* FeScLa$_{2}$O$_{6}$ in R-3, #148: PBEsol+U (remark: doubtful) mean electron effective mass 1.74 electron masses
* B1 NaF, -1% strain applied along the [110] axis: GW (G₀W₀@PBE) calculated band gap 10.38 eV [lab value: unstrained NaF (Fm-3m): band gap 11.9 eV]
* SnGe$_{2}$S$_{3}$ in Cm, #8: GGA-PBE formation energy -0.28 eV per atom
* BiScO$_{2}$Te in I4mm, #107: r²SCAN (remark: doubtful: it includes the strain energy of another functional's geometry) formation energy -1.98 eV per atom
* ordered Mo$_{0.5}$W$_{0.5}$PI in P-6m2, #187, pressurized to 3 GPa: LDA calculated band gap 0.00 eV
* CdCaF$_{4}$ in P4/mmm, #123: GW (G₀W₀@PBEsol) calculated band gap 6.96 eV
* antiperovskite MgCNi$_{3}$, pressurized to 9 GPa: GGA-PBEsol density of states within about 0.2 eV of the Fermi level 0.836 states/eV per atom
* Y$_{2}$GeO$_{5}$ in C2/c, #15, -1.6% (001) biaxial strain: GGA-PBE calculated smallest direct gap 4.125 eV
* BaMoS4 in I41/a, -1% uniaxial strain along [001]: r²SCAN mean transverse strain 0.340 %
* MnW$_{3}$ in R-3m, #166, constrained to the W$_{3}$Re lattice: GGA-PBE net magnetic moment 0.37 μB per atom
* ordered Na$_{0.8}$Li$_{0.2}$F in I4/mmm, #139, +1% (001) biaxial strain: GGA-PBE lattice constant a 3.305 Å, lattice constant c 22.70 Å, density 2.596 g/cm³, mean distance to the nearest neighbour 2.214 Å, shortest distance from Li to its first shell of neighbours 2.094 Å, longest distance from Li to its first shell of neighbours 2.337 Å
* TlGaY in P-62m, #189: SevenNet-l3i5 (machine-learned potential) shear modulus (Hill average) 11.58 GPa, Young's modulus (Hill average) 32.84 GPa, elastic constant C11 82.61 GPa, elastic constant C12 61.83 GPa, elastic constant C13 57.27 GPa, elastic constant C33 81.20 GPa
* Sn$_{5}$PbBa$_{4}$O$_{15}$ in P4/mmm, #123: MACE-MPA-0 (machine-learned potential) formation energy -2.16 eV per atom
* SnPt$_{6}$GeSi in P-6, #174: MACE-MPA-0 (machine-learned potential) formation energy -0.42 eV per atom
* InY$_{2}$N$_{3}$ in P-3m1, #164, pressurized to 15 GPa: GGA-PBEsol volume 12.7 Å³ per atom
* LaYH6O6 in P-6, +2.4% biaxial strain in the (0001) plane, other dimensions held: MS2 calculated smallest direct gap 3.966 eV
* SnAl$_{2}$CdO$_{6}$ in P-3m1, #164, -0.75% (0001) biaxial strain: r2SCAN+D3(BJ) (remark: without LO-TO splitting) highest zone-center phonon frequency 939 cm⁻¹
* ordered NbSe$_{1.5}$Te$_{0.5}$, 2D slab: rev-vdW-DF2 (remark: doubtful) work function 5.61 eV
* Lu in P6$_{3}$/mmc, #194, +3% (0001) biaxial strain: GGA-PBEsol volume 28.9 Å³ per atom [lab value: unstrained Lu (P63/mmc): volume 29.50 Å³/atom (diffraction)]
* As2Sb2S3Te2Se, sheet: AM05 (remark: doubtful) ionization potential 4.78 eV
* SrCa3F8 in Pm-3m, +3% uniaxial strain along [111], other dimensions held: GGA-PBEsol mean distance to the nearest neighbour 2.385 Å, shortest distance from F to its first shell of neighbours 2.376 Å, longest distance from F to its first shell of neighbours 2.861 Å
* alpha-cristobalite GeO2 in P41212, +1% uniaxial strain along [110]: GGA-PBEsol mean transverse strain -0.247 %
* ordered Al$_{0.25}$In$_{0.5}$Ga$_{0.25}$As in P-42m, #111, +0.8% strain applied along the [001] axis: r²SCAN lattice constant a 5.859 Å, lattice constant c 5.959 Å, density 5.082 g/cm³, mean distance to the nearest neighbour 2.516 Å, shortest distance from Al to its first shell of neighbours 2.479 Å, longest distance from Al to its first shell of neighbours 2.479 Å
* cubic perovskite TiPbO$_{3}$: LDA bulk modulus 206 GPa [lab value: TiPbO3 (tetragonal perovskite, P4mm): bulk modulus 85.7 GPa (X-ray diffraction)]
* WGeSi in I4mm, #107: GGA-PBEsol lattice constant a 3.257 Å, lattice constant c 8.013 Å, density 11.12 g/cm³, mean distance to the nearest neighbour 2.629 Å, shortest distance from Ge to its first shell of neighbours 2.627 Å, longest distance from Ge to its first shell of neighbours 2.684 Å
* Al$_{2}$PtCo in P4/mmm, #123: GGA-PBE density 9.620 g/cm³, mean distance to the nearest neighbour 2.551 Å, lattice constant a 3.002 Å, lattice constant c 5.898 Å, mean distance from the Pt site to its 8 nearest neighbours 2.659 Å
* ordered MnSe$_{0.5}$Te$_{0.5}$ in Cm, #8, +2% (010) biaxial strain: PET-OMat-S (machine-learned potential) volume 29.5 Å³ per atom
* ordered Sn$_{0.125}$Si$_{0.375}$Ge$_{0.5}$ in R3m, #160, -2.4% (10-10) biaxial strain: LDA density of states within about 0.2 eV of the Fermi level 0.079 states/eV per atom, energy relative to the unstrained cell 13.15 meV/atom, mean in-plane stress, positive in tension -3.952 GPa
* K$_{3}$Cl$_{2}$I in P-6m2, #187: GGA-PBEsol mean electron effective mass 0.41 electron masses
* ZnMnS$_{2}$ in Cm, #8, -1% (010) biaxial strain: r²SCAN net magnetic moment 0.00 μB per atom
* FePt in Pm-3m, #221, constrained to the CoFe lattice: GGA-PBE net magnetic moment 1.45 μB per atom [lab value: unstrained FePt (L1_0, P4/mmm): saturation moment per atom 1.7 μB (approximate value, magnetometry)]
* PtSnSe$_{4}$, 2D slab, isotropic in-plane strain of +1.2%: rev-vdW-DF2 calculated smallest direct gap 1.275 eV